First-principles data

Sr2CuWO6 (Fm-3m) by PET-OMat-S (machine-learned potential) -> cell volume per atom 12.8 Å^3/atom [measured: Sr2CuWO6 (I4/m): volume 12.40 Å³/atom (diffraction)]
MoVS4 (P-6m2), (0001)-plane biaxial strain: +2% by rev-vdW-DF2 -> cell volume per atom 18.0 Å^3/atom
Pt4NiGe5 (P3m1) by SevenNet-l3i5 (machine-learned potential) -> cell volume per atom 17.4 Å^3/atom
Pb2CdWO6 (Imm2) by r2SCAN -> cell volume per atom 14.9 Å^3/atom
Ga3P2As (C2221) by MACE-MPA-0 (machine-learned potential) -> cell volume per atom 21.7 Å^3/atom
Ba2YCu5S6 (C2/m), (100)-plane biaxial strain: -1.5% by MACE-MPA-0 (machine-learned potential) -> cell volume per atom 20.4 Å^3/atom
Ba2ZrPbO6 (P4/mmm) by PBE -> cell volume per atom 15.8 Å^3/atom
LuTaO4 (P2/c) by BLYP -> cell volume per atom 13.1 Å^3/atom [measured: volume 11.92 Å³/atom (diffraction)]
YScO3 (Pm-3m) by PET-OMat-S (machine-learned potential) -> cell volume per atom 13.0 Å^3/atom
ordered Hf0.5Zr0.5O2 (P-4m2), pressure: 3 GPa by WC -> cell volume per atom 10.9 Å^3/atom
BiSc3Se2Te4 (R3m) by PBE+D3(BJ) -> cell volume per atom 28.0 Å^3/atom
α-Ti3C2Si, (0001)-plane biaxial strain: +0.8% by MACE-MPA-0 (machine-learned potential) -> cell volume per atom 12.2 Å^3/atom [measured: unstrained Ti3C2Si (P63/mmc): volume 11.89 Å³/atom (diffraction)]